Simulation summary

When ZrY₃N₄ (201) [Cmmm] is calculated with DFT (r2SCAN) (remark: on (201), next to N and Y), the barrier to splitting adsorbed H2 in r2SCAN is 0.36 eV, the barrier to splitting gaseous H2 in r2SCAN is 0.251 eV, the energy of H2's fragments side by side in r2SCAN is -0.11 eV and the transition-state energy for splitting H2 in r2SCAN is 0.25 eV. We ran py-sc-fermi, on r2SCAN's energies and band edges on rocksalt strontium monoxide [Fm-3m] (put: donor, on: cation, density: saturated, kelvin: 300, level: r2scan) and found that its log10 of the free electrons per cm³ at 300 K is 20.2, its log10 of the dissolved donor atoms per cm³ is 20.2 and its Fermi level at 300 K, below the conduction-band bottom is -0.09 eV. We ran r2SCAN+U on sodium manganese(III) oxide (NaMnO₂) [Pmmn] and found that its largest atomic moment is 3.31 μB, its magnetisation is 0.00 T and its lead of parallel spins over the best other order is -75 meV per magnetic atom. Experimentally, NaMnO2 (C2/m) has an ordered moment of 2.92 μB (for Mn, neutron powder diffraction). We ran spin-polarised G₀W₀@HSE06 on MnNa₂Se₂ [Ibam] (start: HSE06) and found that its margin from the conduction edge up to the lowest empty d level by G0W0 from HSE06 is 1.02 eV. When Li in an interstitial position (Liᵢ) in Zn₃TeS₂ [Cc] is calculated with a hydrogen-like model (on r2SCAN's band mass) (remark: a hydrogen-like estimate), the defect's donor level, below the conduction-band bottom is 0.03 eV and the defect's deepest level, from the nearer band edge is 0.03 eV. When SrSb₂ [C2/m] is calculated with r2SCAN+rVV10, the elongation of the equilibrium shape is 1.17, the flatness of the equilibrium shape is 1.203, the mean surface energy of the equilibrium shape is 0.47 J/m² and the formation energy of a 5 nm particle is -0.580 eV per atom. We ran r2SCAN+U on VSmO₃ [Pnma] and found that its free energy of adsorbed OH is -1.16 eV, its overpotential of oxygen evolution is 1.85 V and its free energy of the step from OH to O is 0.26 eV. We ran r2SCAN+rVV10 on orthorhombic germanium(II) sulfide and found that its calculated band gap is 1.28 eV. In experiments on GeS (Pnma), the band gap is 1.8 eV (300 K). When Sc₅As₂Se [Pnma] is calculated with r2SCAN+rVV10, the density is 4.85 g/cm³, the energy above competing phases is 24 meV/atom, the cohesive energy is 5.03 eV/atom and the states at Fermi level is 0.64 per eV per atom. We ran DFT (r2SCAN) on Mo₃BaTe₃ [P6₃/m] and found that its volume is 26.5 Å³/atom. We ran DFT (r2SCAN) on cubic perovskite caesium calcium fluoride and found that its volume is 18.4 Å³/atom. We ran r2SCAN+rVV10 on V₂FeSe₅ [Cmcm] and found that its volume is 21.1 Å³/atom. We ran r2SCAN+rVV10 on RhNiSb₆ [C2/m] and found that its shear modulus is 48 GPa and its Young's modulus is 123 GPa. When Ni₁₃Co₂ (2-10) [P-1] is calculated with DFT (r2SCAN), the surface energy is 2.17 J/m2. When Ag in an interstitial position (Agᵢ) in Zn₂CaSrAs₃ [C2/m] is calculated with the study of a defect (r2SCAN, against HSE06's band edges), the defect's formation energy in mid-gap, under the growth that favours it is 1.24 eV and the interstitial's formation energy in mid-gap, from its element is 1.15 eV. We ran DFT (r2SCAN) on the (0001) surface of Ti3Ga2C2 [P-3m1] and found that its work function is 4.48 eV.